Measurements on Re2O7 (P212121) find a = 5.448, b = 12.508, c = 15.196 Å (diffraction, on the paper's own axes). We ran HSE06 on Re2O7 [P212121, #19] (remark: it relaxed far from the starting structure) and found that its a is 5.537 Å, its length of lattice vector b is 12.934 Å and its lattice parameter c is 16.411 Å.
In the lab, BaSe (Fm-3m) shows a volume of 35.94 Å³/atom (diffraction). When rock-salt BaSe [Fm-3m] is calculated with HSEsol, the V/N is 35 Å^3/atom.
In the lab, HgCr2S4 (Fd-3m) shows an ordered moment of 2.7 μB (for Cr, 1.5 K, neutron powder diffraction). We ran rev-vdW-DF2 on spinel HgCr2S4 and found that its m_spin(Cr) is 2.70 μB.
As measured, HfMn2 (P63/mmc) has a volume of 14.79 Å³/atom (diffraction). We ran rev-vdW-DF2 on C14 HfMn2 [P63/mmc] and found that its V/N is 14 Å^3/atom.
When CsPbBr3 (Pnma) is measured, the volume is 39.66 Å³/atom (293 K, diffraction). We ran AM05 on orthorhombic CsPbBr3 [Pnma] and found that its V/N is 41 Å^3/atom.
Experimentally, Ce3Pd3Bi4 (I-43d) has a = 10.058 Å (cubic Y3Sb4Au3 type, XRD). When Ce3Pd3Bi4 [I-43d] is calculated with BLYP, the a is 10.336 Å.
When MoSe2 (P63/mmc) is measured, the formation enthalpy is -234.2 kJ/mol (powder, 298.15 K, fluorine-combustion calorimetry). When 2H-MoSe2 [P63/mmc] is calculated with revTPSS, the heat of formation is -0.7 eV/atom.
We ran BLYP on spinel ZnCr2S4 and found that its m_spin(Cr) is 2.67 μB.
When Heusler Ni2ZrAl is calculated with r2SCAN, the total magnetic moment per atom is 0.0 Bohr magnetons per atom.
When orthorhombic CaGeO3 perovskite is calculated with r2SCAN+D3, the elastic stiffness c33 is 355 GPa, the elastic stiffness c44 is 136 GPa and the elastic stiffness c66 is 152 GPa.
Experimentally, Y3Al5O12 (Ia-3d) has a shear modulus of 114 GPa (garnet), a Young's modulus of 282 GPa (garnet, single crystal), a Poisson's ratio of 0.246 (ceramic), a C11 of 333.2 GPa (ultrasonic velocities) and a C12 of 106.4 GPa (cubic, single crystal, 298 K). When YAG (Y3Al5O12) is calculated with HSEsol, the modulus of elasticity in shear (isotropic) is 116 GPa, the isotropic Young's modulus is 291 GPa, the orientation-averaged Poisson's ratio is 0.252, the elastic stiffness c11 is 349 GPa, the elastic stiffness c12 is 119 GPa and the elastic stiffness c13 is 119 GPa.
Experiment gives Ba2TbNbO6 (I4/m) a = 5.984, c = 8.482 Å (diffraction). When Ba2TbNbO6 [I4/m, #87] is calculated with RPBE, the a is 6.066 Å and the lattice parameter c is 8.641 Å.